Calculated properties

Sr2CuSbO6 [Fm-3m] | DFT (PBE) | net spin moment 0.00 μ_B/atom
ordered W<sub>0.75</sub>Mo<sub>0.25</sub>SeTe [Pm, No. 6], +2.4% axial strain along [100] at fixed cross-section | rev-vdW-DF2 | conduction-band effective mass 0.55 m0
F<sub>8</sub>FeMg<sub>3</sub> [Cmmm, No. 65], [010], [100] shear strain component = +5.4% | PBEsol+U | net spin moment 0.33 μ_B/atom
ordered Mg<sub>0.5</sub>Zn<sub>0.5</sub>O [P3m1, No. 156], ordering with P3m1 symmetry, 33% of pairs unlike | PBE+D3(BJ) (remark: doubtful: it includes the strain energy of another functional's geometry) | energy measured from that of the P3m1 ordering with an unlike-pair fraction of 17% -1.841 meV/atom
delafossite AgInO2 [R-3m] | DFT (PBEsol) | volume 14.7 Å³ per atom; vs observed: volume = 14.63 Å³/atom (diffraction)
SrTl [Pm-3m, No. 221] | PBEsol+D3(BJ) | electronic density of states near the Fermi level (within about 0.2 eV) 0.536 states/eV per atom | mean Fermi velocity ⟨v<sub>F</sub>⟩ 7.914 10⁵ m/s
MgSc2GeO6 [P21/c], at 15 GPa | r²SCAN+D3(BJ) | calculated smallest valence-to-conduction band gap at the same k-point 5.309 eV
AlGaNP [Pm, No. 6] | DFT (PBE) | volume 15.7 Å³ per atom
HgS (mercuric sulfide) [P6<sub>3</sub>mc, No. 186] | SevenNet-l3i5 (machine-learned potential) | volume 27.1 Å³ per atom; vs observed: HgS (F-43m): volume = 25.05 Å³/atom (diffraction)
L12 FeNi3 [Pm-3m] | PET-OMat-S (machine-learned potential) | G<sub>H</sub> 95.16 GPa | VRH-averaged elastic modulus E 238.5 GPa | c<sub>11</sub> 237.9 GPa | c<sub>12</sub> 122.8 GPa | c<sub>44</sub> 133.3 GPa; vs observed: C11 = 250.8 GPa (rectangular parallelepiped resonance), C12 = 148 GPa (298 K), C44 = 124 GPa (298 K)
SnGeO4 [Cmmm] | GW (G0W0 from PBE) | calculated E<sub>gap</sub> 1.99 eV
ordered CdSe<sub>0.5</sub>S<sub>0.5</sub> [P-4m2, No. 115], +2% [100] uniaxial strain | CHGNet 0.3.0+D3(BJ) (machine-learned potential) | elastic strain energy 0.490 meV/atom | axial stress under uniaxial loading (tensile positive) 0.323 GPa
AsSbSeTe2, sheet | DFT (PBEsol) | ΔH<sub>f</sub> -0.09 eV/atom
orthorhombic iron diselenide | DFT (r2SCAN) (remark: doubtful) | volume 16.4 Å³ per atom; vs observed: volume = 16.52 Å³/atom (198 K, diffraction)
CO<sub>4</sub>Sn [Cc, No. 9] | DFT (PBE) | ΔH<sub>f</sub> -1.15 eV/atom
cubic BTO [Pm-3m, No. 221], -1.5% isotropic strain within the (001) plane | DFT (PBEsol) | mass density 6.253 g/cm³ | ⟨d<sub>NN</sub>⟩ 2.134 Å | distance from titanium to the closest atom in its first coordination shell 1.961 Å | distance from titanium to the furthest atom in its first coordination sphere 2.013 Å | strain component in the direction normal to (001) 1.085 %; vs observed: unstrained BaTiO3 (cubic, Pm-3m): density = 6.017 g/cm³ (above 393 K)
AlN (aluminum nitride), [0001], [1-100] shear strain component = +3.6% | MACE-MPA-0+D3(BJ) (machine-learned potential) | elastic strain energy 4.470 meV/atom | shearing stress 3.821 GPa
ordered Mg<sub>0.625</sub>Cd<sub>0.375</sub>S [P-42m, No. 111] | TPSS (remark: doubtful: it includes the strain energy of another functional's geometry) | configurational energy (P-4 ordering taken as zero) 0.903 meV/atom
SnSi2O6 [C2/c] | DFT (PBEsol) | conduction-band effective mass 0.47 m0
Mo<sub>2</sub>N<sub>3</sub>W [C2/m, No. 12] | PET-MAD-S 1.6 (machine-learned potential) | bulk modulus B<sub>0</sub> 311 GPa
NbSe<sub>4</sub>W [C2/m, No. 12], biaxially strained by +2% in the (100) plane, cell otherwise fixed | DFT (r2SCAN) | calculated E<sub>gap</sub> 0.00 eV
AsMoP [Cm, No. 8] | SevenNet-0 (machine-learned potential) | ΔH<sub>f</sub> -0.44 eV/atom
Nb<sub>2</sub>O<sub>5</sub> (niobium(V) oxide) [P2/m, No. 10] | HSEsol | calculated E<sub>gap</sub> 2.95 eV; vs observed: band gap = 3.1 eV (monoclinic, powder, diffuse reflectance spectroscopy)
Sr2Ag5Cd5 [P-6m2] | DFT (PBE) | volume 24.0 Å³ per atom
Mo<sub>2</sub>P<sub>4</sub>TaW [Cm, No. 8], +2% isotropic strain within the (100) plane | DFT (PBE) | distance from molybdenum to the furthest atom in its first coordination sphere 2.573 Å | strain component in the direction normal to (100) -1.039 %
ordered Mg<sub>0.5</sub>Cd<sub>0.25</sub>Zn<sub>0.25</sub>O [P4/mmm, No. 123], -1.5% isotropic strain within the (001) plane | SevenNet-l3i5 (machine-learned potential) (remark: without LO-TO splitting) | maximum zone-center phonon frequency (no LO-TO splitting) 572 cm^-1
costibite cobalt antimony sulfide, -2% isotropic strain within the (100) plane | DFT (PBEsol) | volume 16.0 Å³ per atom; vs observed: unstrained CoSbS (Pmn21): volume = 17.15 Å³/atom (diffraction)
ordered Si<sub>0.5</sub>Ge<sub>0.5</sub> [P3m1, No. 156] | DFT (LDA) | bulk modulus B<sub>0</sub> 86 GPa
C<sub>6</sub>Si<sub>5</sub>Sn [P3m1, No. 156], +4.5% [0001] uniaxial strain | GFN1-xTB (tight binding) | elastic strain energy 27.56 meV/atom | axial stress under uniaxial loading (tensile positive) 16.55 GPa
CHfNZr [P3m1, No. 156] | PW91 | electronic density of states near the Fermi level (within about 0.2 eV) 0.320 states/eV per atom | mean Fermi velocity ⟨v<sub>F</sub>⟩ 5.061 10⁵ m/s
AlGa<sub>2</sub>N<sub>3</sub> [P3m1, No. 156] | PBE0@PBE | calculated E<sub>gap</sub> 4.50 eV; vs observed: AlGa2N3 (alloy, P63mc): band gap = 4.09 eV (film, photoluminescence peak)
B1 tantalum monocarbide | AM05 | volume 10.9 Å³ per atom; vs observed: volume = 11.04 Å³/atom (diffraction)